Crystal  Symmetry  lab value  Functional  Result
MgN2O2Zr2  F-43m  -  HSE06  calculated least direct gap 3.46 eV
spinel Al2MgS4  -  Al2MgS4 (Pnma): optical gap 4.33 eV (at 13 K, by optical absorption, on a single crystal)  HSE06  calculated least direct gap 3.53 eV
AlTe2I  I212121  -  HSE06  calculated least direct gap 1.38 eV; calculated band gap with spin-orbit coupling 1.21 eV
BN  P63/mmc  density 2.27 g/cm³ (hexagonal, ceramic, sintered); BN (hexagonal (layered), P63/mmc): smallest direct gap 6.42 eV (film, 300 K, photocurrent excitation spectroscopy)  HSE06+D3  calculated least direct gap 5.51 eV; density 2.17 g/cm³; energy above competing phases 41 meV/atom
CdNa2Te2  Ibam  -  HSE06  calculated least direct gap 2.23 eV
AuBaInO4  C2/m  -  r2SCAN  calculated least direct gap 2.50 eV
Bi2CuO4  I4/mmm  Bi2CuO4 (kusachiite, P4/ncc): density 8.5 g/cm³  HSE06  calculated least direct gap 2.07 eV; density 9.49 g/cm³; energy above competing phases 143 meV/atom
GeS2  P3_121  -  HSE06  calculated least direct gap 3.06 eV
CsICl2  R-3m  -  HSE06  calculated least direct gap 3.63 eV
O5SnSr4  Cm  -  r2SCAN  calculated least direct gap 2.12 eV
CuO7TaW  P-1  -  r2SCAN+rVV10  calculated least direct gap 0.76 eV
LiNOZr  Pmmn  -  HSE06  calculated least direct gap 2.87 eV; calculated band gap with spin-orbit coupling 2.87 eV